Calculated properties

| Compound | Symmetry | System | Method | Remark | Result | observed |
|---|---|---|---|---|---|---|
| BeCd2MgSe4 | Pmm2, #25 | - | DFT (LDA) | - | average electron effective mass 0.13 m₀ | - |
| Au4InSi | C2, #5 | - | DFT-PBE | - | V/N 19.8 Å3/atom | - |
| aluminium oxychloride | Pmmn, #59 | - | r2SCAN+rVV10 | - | wavenumber of the lowest-lying optical phonon at the Brillouin zone centre (negative if imaginary) 131.5 cm^-1 | - |
| Ti3CN2 | P-3m1, #164 | +1.5% biaxial strain in the (0001) plane, other dimensions held | DFT-PBE | - | N(E) within ~0.2 eV of E_F 0.408 states/eV per atom; total energy per atom referenced to zero strain 8.696 meV atom⁻¹; average in-plane stress (tensile positive) 9.219 GPa | - |
| Ag2TaNbO6 | R-3, #148 | - | DFT-PBE | - | V/N 12.4 Å3/atom | - |
| GaAl2P3 | I-4m2 | - | DFT-PBE | - | V/N 21.1 Å3/atom | - |
| cubic STO | - | +2% uniaxial strain along [001], other dimensions held | DFT (r2SCAN) | doubtful | hole effective mass m_h* harmonically averaged over directions 1.183 m₀ | - |
| In3AlO6 | R3 | -1.2% biaxial strain in the (0001) plane | DFT-PBEsol | without LO-TO splitting | highest-frequency Γ mode without LO–TO splitting 642 cm^-1 | - |
| Hf2SSe3 | P3m1 | - | DFT (LDA) | doubtful: it includes the strain energy of another functional's geometry | total energy with respect to the P-3m1 configuration with 25% unlike-atom pairs -0.099 meV atom⁻¹ | - |
| MgCuO2 | P-6m2 | - | SevenNet-l3i5 (machine-learned potential) | - | formation energy per atom -1.56 eV/atom | - |
| 2H-ScCuO2 | P63/mmc | +2.4% biaxial strain in the (10-10) plane | DFT-PBE | - | wavenumber of the lowest-lying optical phonon at the Brillouin zone centre (negative if imaginary) 53.18 cm^-1 | - |
| InAl5N5P | P3m1, #156 | - | MACE-MPA-0 (machine-learned potential) | - | K_0 149 GPa | - |
| PdNiGe2 | Pmc21 | -2.25% uniaxial strain along [010] | DFT (r2SCAN) | - | calculated energy gap 0.00 eV | - |
| w-boron nitride | P63mc, #186 | - | DFT-PBEsol | - | calculated lowest direct bandgap 8.263 eV | BN (hexagonal (layered), P63/mmc): smallest direct gap = 6.42 eV (film, 300 K, photocurrent excitation spectroscopy) |
| VFeO3 | R3 | - | DFT-PBE | - | N(E) within ~0.2 eV of E_F 0.910 states/eV per atom; largest on-site spin moment 3.507 μB | - |
| Sr2ZrGeO6 | Fm-3m | - | DFT (r2SCAN) | - | average electron effective mass 1.00 m₀ | - |
| TiVO4 | I-4m2, #119 | started as Pmn21 | hybrid DFT (HSE06) | - | magnetic moment per atom 0.17 μ_B/atom | - |
| hcp Co | P63/mmc | - | DFT (LDA) | - | magnetic moment per atom 1.54 μ_B/atom | saturation moment per atom = 1.716 μB |
| LiSbSe2 | Cm | - | DFT-PBEsol | - | V/N 23.0 Å3/atom | - |
| Sr3Co6Ge4P2 | Immm | - | DFT-PBE | - | V/N 17.3 Å3/atom | - |
| PZT 50/50 | Pmm2, #25 | - | DFT-PBE | - | maximum distance from Ti to its first-shell neighbors 2.057 Å | - |
| B1 rubidium fluoride | - | -1% biaxial strain in the (110) plane | RPBE+D3 | - | total energy per atom referenced to zero strain 0.887 meV atom⁻¹; average in-plane stress (tensile positive) -0.401 GPa | - |
| Mg3ZnS2Se2 | I4/mmm | - | PET-MAD-S 1.6 (machine-learned potential) | - | formation energy per atom -1.32 eV/atom | - |
| rock-salt zirconium carbide | Fm-3m, #225 | - | PET-MAD-S 1.6 (machine-learned potential) | - | formation energy per atom -1.05 eV/atom | formation enthalpy = -207.1 kJ/mol (298 K) |